First-principles data

1. MnCoAl2 (P4/mmm, tetragonal): PBE magnetic moment per atom 0.38 Bohr magnetons per atom
2. Mn2CoNb2O8 (C2/c, monoclinic): r2SCAN magnetic moment per atom 0.00 Bohr magnetons per atom
3. CeZn5 (P6/mmm, hexagonal), (11-20)-plane biaxial strain: +2.4%, cell clamped out of plane: PBEsol magnetic moment per atom 0.11 Bohr magnetons per atom
4. Cd4MnO5 (C2/m, monoclinic): r2SCAN magnetic moment per atom 0.50 Bohr magnetons per atom
5. MnHg2Te3 (Cm, monoclinic): LDA magnetic moment per atom 0.00 Bohr magnetons per atom
6. Th2CoAu3 (P-6m2, hexagonal): r2SCAN magnetic moment per atom 0.23 Bohr magnetons per atom
7. Mo3Fe3AlGe (Pm), +2.4% biaxial strain in the (010) plane: SCAN magnetic moment per atom 0.88 Bohr magnetons per atom
8. NaV8O13 (P1, triclinic): PBE+U magnetic moment per atom 0.04 Bohr magnetons per atom
9. MnNiCl4 (P4/nbm): PBEsol magnetic moment per atom 0.50 Bohr magnetons per atom
10. Eu2Bi2O5 (P21/c, monoclinic): PBE+U magnetic moment per atom 1.56 Bohr magnetons per atom
11. cubic perovskite SrFeO3: vdW-DF-C09 magnetic moment per atom 0.69 Bohr magnetons per atom [experiment: saturation moment per atom 0.7 μB (in a saturating field, 4 K, pulsed-field magnetization along [111])]
12. CdMnTe2 (Cmmm, orthorhombic): PBE0 magnetic moment per atom 0.02 Bohr magnetons per atom
13. Na4Ti3Cr2O12 (P1, triclinic): PBE+U magnetic moment per atom 0.19 Bohr magnetons per atom
14. TiBiAl2O6 (R32): r2SCAN magnetic moment per atom 0.10 Bohr magnetons per atom
15. Fe5Co2Pd3 (P4/mmm, tetragonal): PBE magnetic moment per atom 1.89 Bohr magnetons per atom
16. CdMn3Te4 (P-3m1), at 6 GPa: PBE magnetic moment per atom 0.58 Bohr magnetons per atom
17. CuGaF4 (Cmmm, orthorhombic), same cell size and shape as CuInF4: PBE magnetic moment per atom 0.01 Bohr magnetons per atom
18. Fe2CoNi (P4/mmm, tetragonal): PBE magnetic moment per atom 1.99 Bohr magnetons per atom
19. Mg3FeSi2O8 (Pmc21, orthorhombic), biaxially strained by -1% in the (001) plane: r2SCAN magnetic moment per atom 0.29 Bohr magnetons per atom
20. Hf2ZrV2O10 (R3m): vdW-DF magnetic moment per atom 0.13 Bohr magnetons per atom
21. CdMnO2 (R-3m, rhombohedral), external pressure of 5 GPa: LDA magnetic moment per atom 1.24 Bohr magnetons per atom
22. Ta2Cr3NbC6 (Pmmm, orthorhombic), -0.75% uniaxial deformation along [010]: PBEsol magnetic moment per atom 0.51 Bohr magnetons per atom
23. CuTlC2O6 (R-3, rhombohedral): PBE magnetic moment per atom 0.03 Bohr magnetons per atom
24. Mo3ReS4Se4 (P3m1, trigonal), (0001)-plane biaxial strain: -2.25%, cell clamped out of plane: vdW-DF2 magnetic moment per atom 0.02 Bohr magnetons per atom